Y<sub>2</sub>SiSe (R-3m) (at the lattice parameters of Sc<sub>2</sub>SiSe) was studied in optB88-vdW, where its calculated bandgap energy equals 0.00 eV.
Within PBEsol, K<sub>2</sub>AgIrH<sub>6</sub> (P-3m1) is found to have a volume per atom of 14.8 Å³/atom.
PdIn<sub>3</sub> (Cmcm) was studied in r2SCAN, where its heat of formation equals -0.20 eV per atom.
Within HSE06, Ga<sub>3</sub>Al<sub>2</sub>AsP<sub>4</sub> (Imm2) (remark: doubtful) is found to have a conduction-band effective mass of 0.34 m₀.
Within r2SCAN, BaSrAg<sub>4</sub>Ge<sub>2</sub>Si<sub>2</sub> (Amm2) is found to have a volume per atom of 21.6 Å³/atom.
As<sub>5</sub>P<sub>3</sub> (P1) was studied in HSE06+D3(BJ) (remark: doubtful: it includes the strain energy of another functional's geometry), where its enthalpy of mixing ΔH<sub>mix</sub> with respect to pure Cmce phosphorus and Cmce arsenic equals 41.03 meV atom⁻¹.
Zr2VMo2 (R-3m) was studied in PBEsol, where its heat of formation equals 0.08 eV per atom.
La<sub>2</sub>Se<sub>2</sub>S (R-3m) was studied in r²SCAN+D3(BJ), where its a equals 4.394 Å, its c equals 28.48 Å, its ρ equals 4.893 g/cm^3, its mean nearest-neighbour distance equals 2.922 Å and its average distance between Se and its 3 nearest neighbours equals 2.873 Å.
Within PBEsol, Pb<sub>4</sub>S<sub>2</sub>SeTe (Cm) (remark: doubtful) is found to have a b lattice parameter of 4.681 Å.
Within PBEsol, Cs<sub>2</sub>CaTeS (Ima2) is found to have a heat of formation of -1.36 eV per atom.
Within PBEsol, LaYCo<sub>2</sub>Ge<sub>2</sub>Si<sub>4</sub> (Amm2) is found to have a volume per atom of 16.4 Å³/atom.
In experiments on ZnSe (F-43m), the band gap is 2.7 eV (p-type). Within PBEsol+U, zinc-blende ZnSe (F-43m) (+3% [111] uniaxial strain) is found to have a calculated minimum direct band gap of 1.192 eV.
SrSiTeO6 (P-6c2) was studied in mBEEF, where its heat of formation equals -2.41 eV per atom.
SrYAl<sub>4</sub> (F-43m) (+0.5% (110) biaxial strain) was studied in PBEsol, where its volume per atom equals 21.3 Å³/atom.
Within r2SCAN, Ba2SbAs3Bi2 (P1) is found to have a heat of formation of -0.64 eV per atom.
Measurements on unstrained AgGaO2 (α, delafossite, R-3m) find a band gap of 2.38 eV. Within vdW-DF-C09, α-AgGaO<sub>2</sub> (-2% (0001) biaxial strain) is found to have a calculated bandgap energy of 0.60 eV.
Within r²SCAN+D3(BJ)-ATM+SOC, ZrTaSi (P-62m) is found to have a heat of formation of -0.72 eV per atom.
CsK<sub>3</sub>H<sub>4</sub>O<sub>4</sub> (P1) was studied in PBEsol (remark: doubtful), where its harmonic average of the effective mass of holes over crystal directions equals 2.594 m₀.
SnB<sub>2</sub>O<sub>3</sub>H<sub>2</sub> (P31m) was studied in rVV10, where its incompressibility equals 55 GPa.
Experimentally, unstrained TiZrO4 (alloy, Pbcn) has a band gap of 3.65 eV (diffuse reflectance at room temperature). TiZrO<sub>4</sub> (Pmc2<sub>1</sub>) (at the lattice parameters of TiGeO<sub>4</sub>) was studied in r2SCAN, where its calculated bandgap energy equals 3.53 eV.
Sr<sub>2</sub>InO<sub>4</sub> (I4/mmm) was studied in HSE06, where its average DOS within approximately ±0.2 eV of the Fermi level equals 0.368 states/eV per atom, its Hill-averaged shear modulus G<sub>H</sub> equals 51.88 GPa, its polycrystalline Young's modulus (Hill) equals 134.2 GPa, its elastic constant C<sub>11</sub> equals 191.9 GPa, its elastic constant C<sub>12</sub> equals 48.74 GPa and its elastic constant C<sub>13</sub> equals 72.35 GPa.
HfMoGe (Pnma) was studied in HSE06, where its average DOS within approximately ±0.4 eV of the Fermi level equals 0.328 states/eV per atom.
Within r2SCAN, Sn<sub>4</sub>SSe<sub>2</sub>Te (R3m) is found to have a heat of formation of -0.37 eV per atom.
Within HSE06, SrCaAuP (F-43m) is found to have a calculated minimum direct band gap of 1.002 eV.